Simulation summary

Within revPBE, the ZnCdSeTe (11$\bar{2}$0) surface (P3m1) (8.5 Å thick) is found to have an ionisation energy of 5.34 eV.
Within HSE06@PBE, the cubic ZrOS (001) surface (5.7 Å thick) is found to have an ionisation energy of 6.09 eV.
Within r2SCAN+rVV10, a 2D form of Sn$_2$SeTe (C2/m) (1 layer thick) is found to have an ionisation energy of 4.26 eV.
The (100) surface of Sr2HfSnO6 (I4/m) (5.7 Å film) was studied in revPBE, where its ionisation energy equals 4.85 eV.
Measurements on CdTe (F-43m) find an ionisation energy of 5.7 eV. The (10-10) surface of wurtzite CdTe (P63mc) (15.8 Å film) was studied in LDA, where its ionisation energy equals 5.45 eV.
the In$_2$AlGa$_3$N$_6$ (10$\bar{1}$0) surface (P31m) (14.8 Å thick) was studied in GGA-PBEsol, where its ionisation energy equals 5.48 eV.
A 2D form of Bi$_3$Tl$_2$Pt$_4$I$_3$ (Cm) (2-layer) was studied in HSE (remark: doubtful), where its ionisation energy equals 4.83 eV.
Experiment gives SnO2 (rutile, P42/mnm) an ionisation energy of 8.5 eV. the anatase-type SnO$_2$ (110) surface (I4$_1$/amd) (4.3 Å thick) was studied in HSE06@PBE, where its ionisation energy equals 7.75 eV.